Calculated properties

## CuIn (space group R-3m, #166)
DFT-PBE results
formation energy: 0.18 eV atom⁻¹

## Co2NiSi6 (space group Immm, #71)
DFT (LDA) results
cell volume per atom: 12.4 Å³/atom

## Ir4Pd4GeSi7 (space group Pm), +1.5% shear strain between [010] and [001]
DFT (r2SCAN) results
electronic density of states near the Fermi level (within about 0.4 eV): 0.212 states/eV per atom
total energy per atom referenced to zero strain: 0.855 meV atom⁻¹
shear component of the stress tensor: 1.239 GPa

## GaAl2Sb3 (space group P3m1, #156)
HSE06@PBE results
calculated bandgap: 1.17 eV

## AuO2F6 (space group P-1), at 4.5 GPa
r2SCAN+D3(BJ) results
remark: doubtful: the average over energy may be far from the value at the Fermi level itself, and can even change the other way
electronic density of states near the Fermi level (within about 0.2 eV): 0.688 states/eV per atom

## ordered Sn0.2Si0.8C (space group P3m1, #156), +1.6% biaxial strain in the (0001) plane, other dimensions held
DFT-PBEsol results
mean nearest-neighbour distance: 1.910 Å
minimum distance from Sn to its nearest neighbors: 2.069 Å
longest Sn bond length in the first coordination shell: 2.202 Å

## Rb4RhAuC4 (space group P-3m1, #164)
DFT-PBE results
formation energy: 0.07 eV atom⁻¹

## MgZn4CdO6 (space group P3m1)
MACE-MPA-0 (machine-learned potential) results
cell volume per atom: 13.1 Å³/atom

## Sr2NiMoS6 (space group Fm-3m, #225)
DFT (LDA) results
calculated bandgap: 0.00 eV

## Nb5P6 (space group P63/mcm, #193)
PET-OMat-S (machine-learned potential) results
bulk modulus B: 116 GPa

## tetragonal zirconium oxysulfide, -3.6% biaxial strain in the (110) plane, other dimensions held
DFT (LDA) results
electron effective mass: 0.38 m₀

## InPS4 (space group I-4), +2% biaxial strain in the (001) plane
GW (G0W0 from PBE) results
calculated bandgap: 3.61 eV
observed: unstrained InPS4 (I-4): band gap 3.44 eV

## Pb2SnTiO6 (space group Imm2, #44)
LDA+U results
softest optical mode frequency at q = 0 (negative if unstable): -116.6 1/cm

## ordered Mg0.2Zn0.8S (space group R3m, #160), +3% biaxial strain in the (0001) plane
DFT (LDA) results
out-of-plane strain normal to (0001): -1.987 %

## Mn6IrPt (space group P-6m2, #187)
MACE-MPA-0 (machine-learned potential) results
Voigt–Reuss–Hill shear modulus: 95.92 GPa
aggregate Young's modulus Y (VRH): 219.4 GPa
elastic constant C11: 283.9 GPa
elastic constant C12: 52.35 GPa
elastic constant C13: 0.15 GPa
elastic constant C33: 257.1 GPa

## rhombohedral lanthanum aluminate (space group R-3c, #167)
DFT (LDA) results
static k value: 25.2
observed: static permittivity 24.1 (single crystal, K11 and K33 about equal, at 145 GHz)

## Ba2TiSnO6 (space group Fm-3m, #225)
DFT-PBEsol results
cell volume per atom: 13.4 Å³/atom

## ZrMo2O8 (zirconium molybdate), 2D sheet, +1% biaxial strain in its plane
HSE06@PBE results
calculated lowest direct band-gap energy E_dir: 5.151 eV

## SrHfNi2Sb2 (space group R3m, #160), +2% uniaxial strain along [1-100], other dimensions held
DFT-PBEsol results
mean nearest-neighbour distance: 2.596 Å
minimum distance from Ni to its nearest neighbors: 2.373 Å
longest Ni bond length in the first coordination shell: 2.705 Å

## TiIr2Al (space group P4/mmm, #123)
DFT (LDA) results
electronic density of states near the Fermi level (within about 0.2 eV): 0.402 states/eV per atom
mean carrier speed at the Fermi energy: 5.101 10⁵ m/s

## CdSiCO (space group P3m1, #156)
MACE-MPA-0 (machine-learned potential) results
cell volume per atom: 14.0 Å³/atom

## AlB3N4 (space group C2/m, #12), at 4 GPa
PBE+D3(BJ) results
calculated bandgap: 1.79 eV

## TaNb2VO10 (space group Pm), at 6 GPa
DFT-PBE results
cell volume per atom: 12.5 Å³/atom

## GeSi2 (space group P-3m1, #164), -1.2% uniaxial strain along [1-100]
GFN1-xTB (tight binding) results
remark: doubtful
electron effective mass: 0.31 m₀